Computed values

1. Mn2VO5 (C2/c): r²SCAN incompressibility 117 GPa
2. trigonal Mg3In2Se6 (#164): r²SCAN ΔEf -1.11 eV/atom
3. monoclinic Ag2MgGeO4 (#7), temperature: 600, bands: hse06, carriers: electrons, doping: 19: AMSET without the carriers' screening of phonons (r2SCAN's bands fitted to HSE06's, with spin-orbit coupling) n-type Seebeck coefficient S (10¹⁹ cm⁻³, 600 K, AMSET) -246 uV/K, maximum n-type power factor at 600 K (AMSET) 2.2 μW/(cm K²), AMSET-calculated best-axis power factor (PF) at 600 K, maximized over electron concentration 2.4 μW/(cm K²), AMSET n-type PF_best/PF_worst at 600 K and the optimal doping for the best axis 1.2, maximum figure of merit zT under electron doping at 600 K using an assumed lattice thermal conductivity 0.12
4. rhombohedral Ti5Tl (#155): r²SCAN ΔEf 0.02 eV/atom
5. monoclinic Mg4W2O9 (#15): an independent-particle absorption spectrum (r2SCAN+U) maximum theoretical power conversion efficiency (PCE) of a solar absorber layer 100 nm thick 8.3 %
6. Pd3Zn5 (P4/mmm): GGA-PBEsol theoretical density 9.76 g/cc, ΔE vs. competing phases 47 meV per atom, density of states at the Fermi level 0.31 per eV per atom
7. Bi2Ga4O9 (Pbam): r2SCANh, of the electrons alone, at long wavelengths Δn 0.057, n 2.022 [lab value: refractive index 2.172 (at 580 nm, greatest principal value, prism method)]
8. monoclinic NdYCl3 (#12): r2SCAN+rVV10 LTC in the direction of easiest heat flow at 300 K from the phonon Boltzmann equation at the r2SCAN level 6.41 W/mK
9. PKU-5 (Al4B6O15): r2SCAN0 high-frequency dielectric constant 2.48, wavenumber of the lowest optical phonon at the Γ point 176 1/cm, highest zone-centre phonon wavenumber with the longitudinal-optical (LO) correction 1545 1/cm
10. monoclinic NdScCl3 (#12): r2SCAN+rVV10 ΔEf -2.15 eV/atom
11. orthorhombic CuGeAsS (#29): HSE calculated minimum direct band gap 1.24 eV, bandgap calculated with spin–orbit coupling (SOC) 0.99 eV
12. La5Pb3C (P63/mcm): r²SCAN mean atomic volume 31.2 Å³/atom
13. monoclinic Na3BP2 (#14): phonons at Γ and the response to a field (r2SCAN) static dielectric constant used in AMSET 10.2, effective polar phonon frequency in energy units 26 meV
14. orthorhombic Sc3Rh2Ge3 (#63): r²SCAN ΔEf -0.98 eV/atom
15. orthorhombic Rb2Te3 (#62): HSE largest principal value of the lattice thermal conductivity tensor at 300 K (HSE06, phonon BTE) 0.35 W/mK, HSE06 isotope effect P = κ_pure/κ_nat − 1 on the lattice thermal conductivity at 300 K 0.5 %
16. cubic La3Bi3O11 (#201), (111) slab: r²SCAN workfunction 4.35 eV